Calculated properties

NiBaC2O6 (space group R-3m)
functional: MACE-MPA-0 (machine-learned potential)
remark: not the ground state
C44: 18.69 GPa
isotropic Poisson ratio (VRH): 0.311
aggregate compressional wave velocity VP: 5.345 km/s
transverse acoustic velocity vT in polycrystalline form: 2.799 km/s
θD from elastic constants: 400.7 K

YLi2NaP2 (space group P-3m1)
functional: MACE-MPA-0 (machine-learned potential)
C44: 45.38 GPa
isotropic Poisson ratio (VRH): 0.180
aggregate compressional wave velocity VP: 6.141 km/s
transverse acoustic velocity vT in polycrystalline form: 3.836 km/s
θD from elastic constants: 479.6 K

Hf2Al (space group I4/mmm)
functional: PET-OMat-S (machine-learned potential)
C44: 111.2 GPa
isotropic Poisson ratio (VRH): 0.325
aggregate compressional wave velocity VP: 3.972 km/s
transverse acoustic velocity vT in polycrystalline form: 2.024 km/s
θD from elastic constants: 247.4 K

PtCo (space group P4/nmm)
functional: EAM (force field)
C44: 99.67 GPa
isotropic Poisson ratio (VRH): 0.362
aggregate compressional wave velocity VP: 4.331 km/s
transverse acoustic velocity vT in polycrystalline form: 2.013 km/s
θD from elastic constants: 287.6 K

GaPtSc2 (space group P4/mmm)
functional: r²SCAN
remark: doubtful: differences from other cells or methods may come from unequal k-meshes, smearings or other settings
C44: 64.44 GPa

Mn5Pb2Al (space group I4/mmm)
functional: PBEsol
C44: 42.37 GPa

CoMn3 (space group P6_3/mmc), at 2 GPa
functional: SevenNet-l3i5 (machine-learned potential)
C44: 84.84 GPa
isotropic Poisson ratio (VRH): 0.368
aggregate compressional wave velocity VP: 7.446 km/s
transverse acoustic velocity vT in polycrystalline form: 3.405 km/s
θD from elastic constants: 521.4 K

Mo4Ta3Hf (space group P4/mmm)
functional: PET-OMat-S (machine-learned potential)
C44: 34.51 GPa
isotropic Poisson ratio (VRH): 0.389
aggregate compressional wave velocity VP: 4.478 km/s
transverse acoustic velocity vT in polycrystalline form: 1.906 km/s
θD from elastic constants: 248.8 K

Al2Fe3Ti (space group P4/mmm)
functional: PET-OMat-S (machine-learned potential)
C44: 97.32 GPa
isotropic Poisson ratio (VRH): 0.273
aggregate compressional wave velocity VP: 6.730 km/s
transverse acoustic velocity vT in polycrystalline form: 3.759 km/s
θD from elastic constants: 540.0 K

V4W3 (space group I4/mmm)
functional: PET-OMat-S (machine-learned potential)
C44: 36.36 GPa
isotropic Poisson ratio (VRH): 0.388
aggregate compressional wave velocity VP: 4.869 km/s
transverse acoustic velocity vT in polycrystalline form: 2.086 km/s
θD from elastic constants: 287.3 K

PtCo2Fe3 (space group P-3m1)
functional: EAM (force field)
C44: 69.07 GPa
isotropic Poisson ratio (VRH): 0.343
aggregate compressional wave velocity VP: 5.382 km/s
transverse acoustic velocity vT in polycrystalline form: 2.633 km/s
θD from elastic constants: 390.4 K

Os2BC (space group P-6m2)
functional: SevenNet-l3i5 (machine-learned potential)
C44: 88.45 GPa
isotropic Poisson ratio (VRH): 0.379
aggregate compressional wave velocity VP: 5.588 km/s
transverse acoustic velocity vT in polycrystalline form: 2.470 km/s
θD from elastic constants: 380.4 K

AgCa2GaTe4 (space group I-42m)
functional: MACE-MPA-0 (machine-learned potential)
C44: 5.73 GPa
isotropic Poisson ratio (VRH): 0.409
aggregate compressional wave velocity VP: 3.034 km/s
transverse acoustic velocity vT in polycrystalline form: 1.191 km/s
θD from elastic constants: 118.9 K

BiScZn (space group P4/nmm)
functional: MACE-MPA-0 (machine-learned potential)
remark: doubtful: it relaxed to a cell whose proportions differ from the given one's by over 8%
C44: 22.35 GPa
isotropic Poisson ratio (VRH): 0.188
aggregate compressional wave velocity VP: 2.940 km/s
transverse acoustic velocity vT in polycrystalline form: 1.822 km/s
θD from elastic constants: 208.7 K

PbGaKS4 (space group I-4), with the lattice vectors of KGaSnS4
functional: SevenNet-l3i5 (machine-learned potential)
C44: 7.44 GPa
isotropic Poisson ratio (VRH): 0.343
aggregate compressional wave velocity VP: 2.876 km/s
transverse acoustic velocity vT in polycrystalline form: 1.407 km/s
θD from elastic constants: 151.5 K

Sn3In2Se6 (space group P-31m)
functional: MACE-MPA-0 (machine-learned potential)
C44: 16.30 GPa
isotropic Poisson ratio (VRH): 0.323
aggregate compressional wave velocity VP: 3.362 km/s
transverse acoustic velocity vT in polycrystalline form: 1.718 km/s
θD from elastic constants: 187.7 K

Zr2Se3 (space group R-3)
functional: PET-MAD-S 1.6 (machine-learned potential)
C44: 51.24 GPa
isotropic Poisson ratio (VRH): 0.239
aggregate compressional wave velocity VP: 4.536 km/s
transverse acoustic velocity vT in polycrystalline form: 2.655 km/s
θD from elastic constants: 304.2 K

SrLa2Se2F4 (space group I4/mmm)
functional: SevenNet-0+D3(BJ) (machine-learned potential)
C44: 28.61 GPa
isotropic Poisson ratio (VRH): 0.292
aggregate compressional wave velocity VP: 4.251 km/s
transverse acoustic velocity vT in polycrystalline form: 2.305 km/s
θD from elastic constants: 287.8 K

GdYbLi2F8 (space group I-4)
functional: SevenNet-0 (machine-learned potential)
C44: 25.76 GPa
isotropic Poisson ratio (VRH): 0.354
aggregate compressional wave velocity VP: 4.338 km/s
transverse acoustic velocity vT in polycrystalline form: 2.062 km/s
θD from elastic constants: 298.1 K

Ta2MnAu9 (space group P4/mmm)
functional: PET-OMat-S (machine-learned potential)
C44: 19.04 GPa
isotropic Poisson ratio (VRH): 0.445
aggregate compressional wave velocity VP: 2.984 km/s
transverse acoustic velocity vT in polycrystalline form: 0.941 km/s
θD from elastic constants: 122.0 K

RuAl2 (space group Fm-3m), on the lattice of PtAl2
functional: r²SCAN
C44: 43.21 GPa
isotropic Poisson ratio (VRH): 0.334
aggregate compressional wave velocity VP: 5.855 km/s
transverse acoustic velocity vT in polycrystalline form: 2.924 km/s
θD from elastic constants: 378.9 K
experiment: unstrained RuAl2 (orthorhombic TiSi2 type, Fddd): Debye temperature 520 K (ceramic, from elastic constants, ultrasonic pulse echo)

Rb3NbSeTe3 (space group R3m)
functional: r²SCAN
C44: 5.12 GPa

Hg4STe3 (space group P3m1)
functional: PBEsol
C44: 10.94 GPa
isotropic Poisson ratio (VRH): 0.370
aggregate compressional wave velocity VP: 2.794 km/s
transverse acoustic velocity vT in polycrystalline form: 1.270 km/s
θD from elastic constants: 133.7 K

VTlBa2O6 (space group R-3)
functional: r²SCAN
remark: doubtful: the cell is unstable against strain in DFT
C44: 68.87 GPa
isotropic Poisson ratio (VRH): 0.294
aggregate compressional wave velocity VP: 5.647 km/s
transverse acoustic velocity vT in polycrystalline form: 3.051 km/s
θD from elastic constants: 421.0 K